Simulation summary

[PBE] Na4MgAu [I422], +3% biaxial strain in the (110) plane: atomic volume = 30.5 A^3/atom
[r2SCAN] ZnO [P42/mnm], +3% biaxial strain in the (001) plane, other dimensions held: electron effective mass m* = 0.19 m_0 [experiment: unstrained ZnO (phase not stated): electron mass = 0.27 m_e (4 K)]
[MACE-MPA-0 (machine-learned potential)] MoCoAl10 [R-3], -1.5% uniaxial strain along [1-100]: atomic volume = 14.7 A^3/atom
[MS2] In3AlBi4 [P3m1] (remark: doubtful: it includes the strain energy of another functional's geometry): formation energy per atom = 0.07 eV per atom
[SevenNet-l3i5 (machine-learned potential)] δ2-molybdenum mononitride, +1.5% biaxial strain in the (10-10) plane: atomic volume = 10.3 A^3/atom [experiment: unstrained MoN (P63mc): volume = 10.01 Å³/atom (diffraction)]
[PET-OMAD-S (machine-learned potential)] Cd6SSe2Te3 [Cm], -2.25% biaxial strain in the (001) plane, other dimensions held: energy relative to the unstrained structure = 10.30 meV atom⁻¹, ⟨σ∥⟩ (tension positive) = -2.522 GPa
[PET-OMAD-S (machine-learned potential)] chalcopyrite silver aluminium telluride, +3% uniaxial strain along [100]: energy relative to the unstrained structure = 2.465 meV atom⁻¹, σ (uniaxial, tension positive) = 0.892 GPa
[HSE06@PBE] GeSi2 [P3m1], +1% uniaxial strain along [0001]: calculated energy band gap = 1.08 eV
[r²SCAN+D3(BJ)] Ag5PS4I2 [Amm2]: formation energy per atom = -0.33 eV per atom
[GLLB-SC] GeSi2N4 [Cc], -2.25% biaxial strain in the (001) plane: electron effective mass m* = 0.47 m_0
[WC] cubic tin(II) telluride, +2% biaxial strain in the (001) plane: atomic volume = 33.0 A^3/atom [experiment: unstrained SnTe (Fm-3m): volume = 31.11 Å³/atom (diffraction)]
[PBE] strontium orthoplumbate [I4/mmm], at 4 GPa: lattice parameter a = 4.239 Å, lattice parameter c = 12.60 Å, calculated density = 6.548 g/cm³, avg. NN distance rNN = 2.189 Å, mean distance d_avg of the 6 nearest atoms from the Pb site = 2.130 Å
[PBE] SnFeGe [Ima2], spins alternating (001) planes: near-Fermi-level density of states (DOS, window half-width ≈ 0.4 eV) = 0.441 states/eV per atom, largest on-site spin moment = 1.740 μB, total energy with respect to the ferromagnetically initialised solution = -38.50 meV per Fe atom
[GFN1-xTB (tight binding)] HfSi3C4 [P3m1], at 20 GPa (remark: doubtful): harmonic mean of the directional hole effective masses = 3.597 m_0
[r2SCAN] CTa2 [P-3m1], on the lattice of CV2 (remark: without LO-TO splitting): ω_max(Γ) = 874 1/cm
[PBE+D3] Ca2CdGe [Fmmm]: formation energy per atom = -0.50 eV per atom